Within r²SCAN, a sheet of MgSnS2 is found to have a mh* (harmonic average over directions) of 1.538 m_e.
A two-dimensional structure of ordered Ge0.25Sn0.75O was studied in GGA-PBEsol, where its average distance from each atom to its closest neighbor equals 2.109 Å, its vertical distance between the top and bottom atoms equals 2.356 Å, its unit cell dimension a equals 4.065 Å, its length of lattice vector b equals 6.733 Å and its mean Ge-site bond distance (CN = 4) equals 2.088 Å.
Within GGA-PBEsol, Hf4N5Nb [I4/mmm] is found to have a unit cell dimension a of 3.160 Å, a unit cell dimension c of 22.44 Å, a crystal density of 13.00 g/cm^3 and an average distance from each atom to its closest neighbor of 2.219 Å.
Within PET-OMat-S (machine-learned potential), ordered W0.5Mo0.5 [Cmmm] (under biaxial strain of +2% in the (100) plane, other dimensions fixed) is found to have a softest optical mode frequency at q = 0 (negative if unstable) of 127.5 cm⁻¹.
Within PET-OMat-S (machine-learned potential), BiLiMg14O16 [P4/mmm] ((001) in-plane biaxial strain of +1%) is found to have a V/N of 10 Å3/atom.
sodium lanthanum titanate (NaLaTi2O6) [P4/mmm] was studied in PBEsol0, where its computed minimum direct band gap equals 4.339 eV.
cubic titanium disulfide [Fd-3m] was studied in GGA-PBE, where its V/N equals 20 Å3/atom. Experimentally, TiS2 (C2/m) has a volume of 39.12 Å³/atom (diffraction).
AlC3Ta4 MAX phase ((0001) in-plane biaxial strain of -2.4%) was studied in GGA-PBEsol, where its electronic DOS in a window of about ±0.4 eV centered on the Fermi energy equals 0.300 states/eV per atom, its elastic strain energy equals 24.16 meV/atom and its mean in-plane stress (negative in compression) equals -13.16 GPa.
CuKS3Zr [Cmcm] ((100) in-plane biaxial strain of +1%) was studied in GGA-PBE, where its unit cell dimension a equals 3.755 Å, its length of lattice vector b equals 14.49 Å, its unit cell dimension c equals 9.924 Å, its crystal density equals 3.568 g/cm^3, its average distance from each atom to its closest neighbor equals 2.512 Å and its minimum distance from S to its nearest neighbors equals 2.300 Å. In experiments on CuKS3Zr (Cmcm), a = 3.73, b = 13.915, c = 9.754 Å (single crystal, 113 K, single-crystal X-ray diffraction, on the paper's own axes).
Within rev-vdW-DF2, a two-dimensional structure of ordered W0.5Mo0.5S2 is found to have a VBM depth below vacuum of 6.0 eV.
WZ gallium arsenide (uniaxial strain ∥ [0001]: +0.75%) was studied in GFN1-xTB (tight binding), where its softest optical mode frequency at q = 0 (negative if unstable) equals 47.86 cm⁻¹.
C4GePb5 [R3m] was studied in DFT-LDA, where its electronic DOS in a window of about ±0.2 eV centered on the Fermi energy equals 0.180 states/eV per atom.
O2Sc2Se [I4/mmm] was studied in GW (G₀W₀@PBE), where its computed band gap equals 2.6 eV.
PdPtSbPb [P3m1] was studied in PET-OMAD-S (machine-learned potential) (remark: without LO-TO splitting), where its highest phonon wavenumber at q = 0 (without LO–TO splitting) equals 188 cm⁻¹.
Within HSE03, Cd2Sb2Sr [P-3m1] (at the lattice parameters of SrMg2Sb2) (remark: doubtful: the step to a band edge, which was taken from another method's bands, may not hold here) is found to have a computed minimum direct band gap of 0.478 eV.
wurtzite magnesium oxide was studied in GGA-PBEsol, where its electron effective mass m* equals 0.34 m_e.